First-principles data

* Ni3TeO6 [R3]: optB88-vdW site-resolved spin magnetic moment of Ni 1.48 μ_B [experiment: ordered moment 2.03 μB (for Ni, neutron powder diffraction)]
* InF₃ [R3̄c]: vdW-DF-cx ΔH_f -2.53 eV per atom [experiment: formation enthalpy -3.0831 eV/atom (298 K)]